Q: What does PBEsol give for rock-salt LaS?
A: The C44 is 23.35 GPa, the ħω_p (directional average) is 5.867 eV, the ρ0λ averaged over transport directions is 10.96 10⁻¹⁶ Ω m², the Voigt-Reuss-Hill Poisson ratio ν_VRH is 0.292, the polycrystalline longitudinal elastic wave velocity vl is 5.051 km s⁻¹ and the S-wave velocity of the polycrystalline material is 2.736 km s⁻¹.

Task: estimate the PET-OMAD-S (machine-learned potential) result for TlGaPAs (R3m).
Answer: C44 25.07 GPa, Voigt-Reuss-Hill Poisson ratio ν_VRH 0.281, polycrystalline longitudinal elastic wave velocity vl 3.934 km s⁻¹, S-wave velocity of the polycrystalline material 2.171 km s⁻¹ and θD from elastic constants 246.7 K

Q: What does PET-OMat-S (machine-learned potential) give for TiTaWC3 (I4mm, no. 107)?
A: The C44 is 143.9 GPa, the Voigt-Reuss-Hill Poisson ratio ν_VRH is 0.264, the polycrystalline longitudinal elastic wave velocity vl is 6.882 km s⁻¹, the S-wave velocity of the polycrystalline material is 3.896 km s⁻¹ and the θD from elastic constants is 586.1 K.

Q: What does LDA give for L12 HfIr3?
A: The C44 is 235.7 GPa, the Voigt-Reuss-Hill Poisson ratio ν_VRH is 0.272, the polycrystalline longitudinal elastic wave velocity vl is 5.158 km s⁻¹, the S-wave velocity of the polycrystalline material is 2.888 km s⁻¹ and the θD from elastic constants is 389.0 K.

In experiments on Ta (Im-3m), the C44 is 81.82 GPa (single crystal, 300 K), the plasma energy is 6.2 eV, the Poisson's ratio is 0.35 (body-centered cubic), the longitudinal speed of sound is 4.1 km/s (polycrystal, 293 K) and the transverse speed of sound is 2036 m/s (293 K).
Q: What does PBEsol give for alpha-Ta?
A: The C44 is 78.98 GPa, the ħω_p (directional average) is 9.101 eV, the ρ0λ averaged over transport directions is 4.130 10⁻¹⁶ Ω m², the Voigt-Reuss-Hill Poisson ratio ν_VRH is 0.346, the polycrystalline longitudinal elastic wave velocity vl is 4.225 km s⁻¹ and the S-wave velocity of the polycrystalline material is 2.047 km s⁻¹.

Task: estimate the SevenNet-0 (machine-learned potential) result for Hg2ZnS3 (P3m1, no. 156).
Answer: C44 13.02 GPa, Voigt-Reuss-Hill Poisson ratio ν_VRH 0.366, polycrystalline longitudinal elastic wave velocity vl 3.371 km s⁻¹, S-wave velocity of the polycrystalline material 1.551 km s⁻¹ and θD from elastic constants 178.6 K

As measured, Bi (R-3m) has a C44 of 11.3 GPa (single crystal, 300 K), a Poisson's ratio of 0.33 (isotropic), a longitudinal speed of sound of 2.18 km/s (bulk (plate) velocity), a transverse speed of sound of 1.1 km/s (polycrystal, 293 K) and a Debye temperature of 119 K (low-temperature value).
Q: What does PET-OMAD-S (machine-learned potential) give for rhombohedral Bi (R-3m)?
A: The C44 is 16.78 GPa, the Voigt-Reuss-Hill Poisson ratio ν_VRH is 0.316, the polycrystalline longitudinal elastic wave velocity vl is 2.300 km s⁻¹, the S-wave velocity of the polycrystalline material is 1.193 km s⁻¹ and the θD from elastic constants is 122.2 K.

Q: What does PBEsol give for GeSi3 (P-4m2, no. 115) (-1.6% isotropic strain within the (001) plane)?
A: The C44 is 71.53 GPa, the total energy per atom referenced to zero strain is 5.539 meV/atom, the average in-plane stress (tensile positive) is -2.748 GPa, the Voigt-Reuss-Hill Poisson ratio ν_VRH is 0.240, the polycrystalline longitudinal elastic wave velocity vl is 7.381 km s⁻¹ and the S-wave velocity of the polycrystalline material is 4.314 km s⁻¹.